{"compound": "CdCO3", "space_group": "R-3c", "system": "on the lattice of MnCO3", "method": "PBE", "bulk modulus [GPa]": 165, "observed": "CdCO3 (R-3c): bulk modulus = 98 GPa (powder, 295 K, X-ray P-V data to 7.3 GPa)"}
{"compound": "AlBNAs", "space_group": "R3m, rhombohedral", "method": "LDA", "bulk modulus [GPa]": 156}
{"compound": "Hg4SSeTe2", "space_group": "R3m, rhombohedral", "method": "MACE-MPA-0 (machine-learned potential)", "bulk modulus [GPa]": 38}
{"compound": "MoSeTe", "space_group": "P-3m1, trigonal", "method": "rVV10", "bulk modulus [GPa]": 44}
{"compound": "Sn4SeSTe2", "space_group": "P2/m", "system": "on the lattice of Pb4SeSTe2", "method": "MACE-MPA-0 (machine-learned potential)", "bulk modulus [GPa]": 31}
{"compound": "ZrSnTe (zirconium tin telluride)", "space_group": "P4/nmm, tetragonal", "method": "r²SCAN", "bulk modulus [GPa]": 88}
{"compound": "MnB2 (manganese boride)", "space_group": "P6/mmm, hexagonal", "method": "PBE", "remark": "not the ground state", "bulk modulus [GPa]": 264, "observed": "bulk modulus = 169.9 GPa (powder, X-ray diffraction in a diamond anvil cell)"}
{"compound": "WV7N8 (tungsten vanadium nitride)", "space_group": "P-3m1, trigonal", "method": "PET-OMat-S (machine-learned potential)", "bulk modulus [GPa]": 326}
{"compound": "AlB2-type HfB2", "space_group": "P6/mmm, hexagonal", "method": "PET-OMAD-S (machine-learned potential)", "bulk modulus [GPa]": 226, "observed": "bulk modulus = 222 GPa"}
{"compound": "HfN (hafnium nitride)", "space_group": "P6_3/mmc, hexagonal", "method": "SevenNet-0 (machine-learned potential)", "bulk modulus [GPa]": 248, "observed": "HfN (Fm-3m): bulk modulus = 260 GPa"}
{"compound": "ZnAl2SnO6 (zinc aluminum tin oxide)", "space_group": "P-3m1, trigonal", "method": "PBE+D3(BJ)", "bulk modulus [GPa]": 90}
{"compound": "TiTa2MoAl8", "space_group": "Imm2", "method": "PET-OMAD-S (machine-learned potential)", "bulk modulus [GPa]": 128}